- AgZnGaSe3 (I-42d, tetragonal): DFT-HSE06 magnetization M 0.00 μB/atom
- Ir2ZnSi (Fm-3m, cubic): DFT-r2SCAN ΔEf -0.44 eV per atom
- ZrZn2In (111) surface (P4/mmm, tetragonal): DFT-r2SCAN r2SCAN energy change on adsorption of NH3 without dissociation -0.92 eV
- Sr2Mg(BO3)2 (C2/m, monoclinic): DFT-HSE06 theoretical smallest direct gap 6.52 eV, theoretical band gap with SOC 6.52 eV; vs experiment: optical gap = 7.21 eV (single crystal, UV cut-off edge in transmission)
- CoNiGe (P63/mmc, hexagonal): DFT-r2SCAN theoretical band-gap energy 0.00 eV
- 1T-TaTe2 (P-3m1, trigonal): r²SCAN+D4 compression modulus 32 GPa
- DyGa3 (Pm-3m): DFT-r2SCAN ΔEf -0.56 eV per atom
- Na2O2 (11-20) surface (P-62m, hexagonal): DFT-r2SCAN surface energy per unit area 0.63 J/m²
- CdGaPS (Pca21, orthorhombic): DFT-HSE06 theoretical smallest direct gap 2.33 eV, theoretical band gap with SOC 2.31 eV
- V2FeB2 (211) surface (P4/mbm, tetragonal): DFT-r2SCAN surface energy per unit area 3.47 J/m²
- W7Mo5 (Cmmm, orthorhombic): DFT-r2SCAN ΔEf 0.00 eV per atom
- Pb4GeTe5 (R-3m), (10-110) surface: RPBE energy of hydrogen adsorption with the revised Perdew–Burke–Ernzerhof (RPBE) functional 0.88 eV
- Ti5CuBi3 (P63/mcm, hexagonal), interstitial hydrogen atom (H(i)): r²SCAN+rVV10 E_bind (single H interstitial) 0.17 eV, ΔV on adding one H atom 3.4 Å^3, change in total magnetic moment of the cell on adding one H atom 0.00 Bohr magnetons
- LiPr2Ir2 (Immm, orthorhombic): DFT-r2SCAN ΔEf -0.57 eV per atom
- W2Mo3Si3 (110) surface (Ibam, orthorhombic): DFT-r2SCAN surface energy per unit area 2.43 J/m²
- Sm2OS2 (P21/c, monoclinic): DFT-HSE06 (remark: 4f levels left out) theoretical band-gap energy 3.37 eV
- Cr2TeO6 (P42/mnm): DFT-r2SCAN crystallographic density Dx 5.81 g/cm3, energy relative to competing phases -77 meV atom⁻¹, cohesive energy 4.81 eV per atom
- NaCd2InTe4 (I-42m, tetragonal): GLLB-SC theoretical difference between the direct and fundamental band gaps (GLLB-SC) 0.00 eV
- Y3Cu2Ga (Cmcm, orthorhombic): r²SCAN+rVV10 ΔEf -0.37 eV per atom
- Fe2Co2Al (R-3m, rhombohedral): DFT-r2SCAN crystallographic density Dx 7.45 g/cm3, energy relative to competing phases 16 meV atom⁻¹, cohesive energy 4.77 eV per atom, electronic DOS g(EF) 0.34 per eV per atom
- Ac2InTe (Fm-3m), (110) surface: DFT-r2SCAN surface energy per unit area 0.52 J/m²
- InAsSe (Pnma): r²SCAN+rVV10, with faces that a learned potential relaxed and DFT didn't E_form of a 5 nm particle from MLFF-relaxed slabs not re-relaxed in DFT -0.298 eV per atom
- Sr24HfSn3O32 (Pm-3m, cubic): r²SCANh theoretical band-gap energy 3.97 eV
- Tl5Ag3(P2S6)2 (C2/c, monoclinic): DFT-r2SCAN ε_elec from r2SCAN 6.52
- AgSbTe (Pnma, orthorhombic), elements: metals: r²SCAN+rVV10 lowest formation energy of an AB + BA antisite defect pair 0.95 eV
- BiMnVO5 (P-1): r²SCAN+U compression modulus 54 GPa
- SrWN3 (P1, triclinic): an optimally tuned hybrid (PBE-based, with a spin-orbit correction) theoretical energy difference ΔEg between the smallest direct and fundamental band gaps using the optimally tuned (OT) hybrid 0.28 eV
- WO2ClF (Cc, monoclinic): r²SCAN+D4 compression modulus 30 GPa
- Pd3Sn2Sb (Pnma, orthorhombic): r²SCAN+rVV10 compression modulus 107 GPa
- AgGaTeS (Cc): an optimally tuned hybrid with spin-orbit coupling theoretical band-gap energy 1.85 eV
- ThB2C (01-12) surface (R-3m, rhombohedral): DFT-PBEsol work function 3.19 eV
- Pd7Te (331) surface (Fm-3m, cubic): DFT-PBEsol surface energy per unit area 1.53 J/m²